First-principles data

With hybrid DFT (HSE06), we obtain for a neutral Se-on-Pt antisite in TiPtS2Se2 (Pm) (24-atom cell) a calculated largest spacing between adjacent energy levels near the Fermi level of 1.208 eV and a calculated occupied-unoccupied gap of 1.208 eV.
With hybrid DFT (HSE06), we obtain for Bi1 Mn1 O5 V1 (P1, no. 1) a calculated largest spacing between adjacent energy levels near the Fermi level of 3.425 eV, a calculated occupied-unoccupied gap of 3.425 eV and a maximum spin magnetic moment on a single atom of 4.381 μ_B. As measured, Bi1 Mn1 O5 V1 (P-1) has a band gap of 1.8 eV (powder, diffuse reflectance).
With DFT (PBEsol), we obtain for a neutral native Te interstitial in Cd5 Te7 Zn2 (R3m, no. 160) (supercell size: 42 atoms) a calculated largest spacing between adjacent energy levels near the Fermi level of 0.541 eV and a calculated occupied-unoccupied gap of 0.541 eV.
Calculations on S replacing P (site 2 of 3) in Ga1 In5 P6 (P1, no. 1) (1 of 18 replaced) with DFT-LDA yield a calculated largest spacing between adjacent energy levels near the Fermi level of 0.363 eV and a calculated occupied-unoccupied gap of 0.000 eV.